Calculated properties

chalcopyrite CuGaSe2 [I-42d]; PET-OMat-S+D3(BJ) (machine-learned potential); atomic volume 21.7 Å³/atom [experiment: volume 21.76 Å³/atom (293 K, diffraction)]
cubic Cl6GeKTl [F-43m, no. 216]; PBEsol; E_f -1.21 eV atom⁻¹
orthorhombic CN2Nb2W [Amm2, no. 38], applied [010]–[001] shear of +3%; HSE06; calculated bandgap energy 0.00 eV
triclinic AlOPSe2Te [P1, no. 1]; r2SCAN; direction-averaged hole mass mh (harmonic mean) 1.064 m_0; maximum phonon frequency at Γ (simulation cell) 957.7 cm⁻¹; ΔE_mix vs. P1 AlPOSe3 and P1 AlPOTe3 6.347 meV per atom
monoclinic GeHf2PtS8 [C2/m, no. 12]; HSE06; E_f -0.98 eV atom⁻¹
WCo3In2 [P4/mmm]; r2SCAN (remark: without LO-TO splitting); highest optical phonon frequency at Γ 234 cm⁻¹
Ag2In2Se3S [Pm]; PET-OMat-S (machine-learned potential); shear sound speed (polycrystalline) 1.522 km/s; Debye temperature derived from elastic moduli 167.3 K
hexagonal AuBaGe [P-6m2, no. 187]; PBEsol+SOC; DOS within ~0.2 eV of EF 0.837 states/eV per atom
rhombohedral I6Rb3Y [R-3, no. 148]; HSE06; bulk modulus B 9 GPa
orthorhombic FeMnNb4Ta4 [Cmmm, no. 65], +2.4% axial strain along [010] at fixed cross-section; r2SCAN+SOC; DOS within ~0.2 eV of EF 0.704 states/eV per atom; uniaxial stress (tension positive) 6.736 GPa
monoclinic AsP3Sn2Zn2 [C2, no. 5]; r2SCAN; Debye temperature derived from elastic moduli 341.3 K
monoclinic Ba2HN2 [C2/c, no. 15]; PBEsol (remark: without LO-TO splitting); highest optical phonon frequency at Γ 1333 cm⁻¹